Simulation summary

DFT (PBE) predicts that CdZn5O6 (Cm) has a volume of 13.1 Å³ per atom. MACE-MPA-0 (machine-learned potential) gives cobalt manganese arsenide (CoMnAs2) (Pmn2_1) (at 8 GPa) a volume of 13.3 Å³ per atom. SevenNet-l3i5 (machine-learned potential) predicts that calcium zinc oxide (Ca3ZnO4) (Pmm2) has a volume of 15.5 Å³ per atom. DFT (PBE) gives InC6 (P6/mmm) a volume of 16.1 Å³ per atom. PET-OMAD-S (machine-learned potential) gives Sn3C2Ge (I-4m2) (+1% uniaxial deformation along [110]) a volume of 19.6 Å³ per atom. DFT (r2SCAN) predicts that Pb2HfZrO6 (P4mm) has a volume of 14.4 Å³ per atom. DFT (PBE) predicts that HfGeTi2O8 (P422) (at 5 GPa) has a volume of 9.9 Å³ per atom. PET-OMat-S+D3(BJ) (machine-learned potential) predicts that Zn4Te2SSe (Amm2) (at 2 GPa) has a volume of 23.7 Å³ per atom. PET-OMAD-S (machine-learned potential) predicts that the Cr-V-W-Mn compound Cr2VWMn4 (R-3m) has a volume of 11.5 Å³ per atom. In the lab, HfO2 (P21/c) shows a volume of 11.53 Å³/atom (diffraction). optB88-vdW gives HfO2 (C2/m) a volume of 14.7 Å³ per atom. DFT (PBEsol) gives In2GaAlSe6 (P-6m2) a volume of 24.3 Å³ per atom. Experimentally, SrZrO3 (Pnma) has a volume of 13.79 Å³/atom (diffraction). DFT (r2SCAN) predicts that SrZrO3 (Pnma) has a volume of 13.9 Å³ per atom. DFT (PBEsol) gives ScIn2BN4 (P3m1) a volume of 13.0 Å³ per atom. DFT (PBE) predicts that the Mn-Co-Sn compound Mn3Co3Sn2 (Amm2) ((001) biaxial strain, ε = -1%) has a volume of 13.7 Å³ per atom. PET-OMAD-S (machine-learned potential) gives Ta2NbSbO10 (Pm) a volume of 13.8 Å³ per atom. DFT (PBE) predicts that strontium hafnium titanium oxide (Sr2HfTiO6) (Fm-3m) ((111) biaxial strain, ε = +2.4%) has a volume of 13.6 Å³ per atom. CHGNet 0.3.0 (machine-learned potential) predicts that Li2HfMoO6 (R3) has a volume of 11.8 Å³ per atom. Measurements on SiC (24-layer polytype, R3m) at ambient pressure find a volume of 10.37 Å³/atom (diffraction). DFT (PBEsol) predicts that 4H-SiC (P63mc) (at 9 GPa) has a volume of 10.0 Å³ per atom. PET-MAD-S 1.6 (machine-learned potential) gives technetium nitride (TcN) (Pm-3m) a volume of 11.0 Å³ per atom. DFT (LDA) predicts that Tl2VCS (P-6m2) (AFM, alternating (10-10) planes) has a volume of 18.7 Å³ per atom. DFT (PBE) predicts that Al4P2AsSb (R3m) has a volume of 23.7 Å³ per atom. Experimentally, unstrained MoIr (Pmma) has a volume of 14.64 Å³/atom (diffraction). SevenNet-0 (machine-learned potential) gives B19 MoIr (+2% uniaxial deformation along [010]) a volume of 15.1 Å³ per atom. Experimentally, ZnO (P63mc) has a volume of 11.80 Å³/atom (diffraction). DFT (r2SCAN) predicts that rock-salt ZnO (Fm-3m) (remark: doubtful) has a volume of 9.8 Å³ per atom. PET-OMAD-S (machine-learned potential) predicts that lead hafnium niobium oxide (Pb2HfNbO6) (P4/mmm) (P4/mmm configuration, 33% heteroatomic pairs) has a volume of 13.6 Å³ per atom. PBE+D3(BJ) predicts that CsMgF3 (Pm-3m) (-3% uniaxial strain along [111]) has a volume of 14.7 Å³ per atom. In experiments on Li2AuBi (F-43m), the volume is 18.38 Å³/atom (diffraction). RPBE predicts that the Li-Au-Bi compound Li2AuBi (Fm-3m) has a volume of 19.3 Å³ per atom. PET-OMat-S (machine-learned potential) gives the Sr-Mn-Re-Pb compound Sr2MnRePb4 (I-4m2) (remark: doubtful: it relaxed to a cell whose proportions differ from the given one's by over 8%) a volume of 29.7 Å³ per atom. DFT (PBEsol) gives K4CuCrS4 (I222) a volume of 24.9 Å³ per atom. Measurements on unstrained AlTaO4 (C2/m) find a volume of 11.73 Å³/atom (diffraction). PET-OMAD-S (machine-learned potential) gives AlTaO4 (Cmmm) (+1% biaxial strain in the (100) plane) a volume of 10.5 Å³ per atom. SevenNet-0+D3(BJ) (machine-learned potential) predicts that ZrGeSi2O8 (I-4) ((001) biaxial strain, ε = -0.75%) has a volume of 9.3 Å³ per atom. MACE-MPA-0 (machine-learned potential) predicts that lanthanum yttrium aluminum oxide (LaYAl2O6) (I-42m) has a volume of 10.8 Å³ per atom. When NiAl (Pm-3m) is measured, the volume is 11.96 Å³/atom (diffraction). CHGNet 0.3.0 (machine-learned potential) gives the Ni-Al compound NiAl (R-3m) a volume of 13.0 Å³ per atom.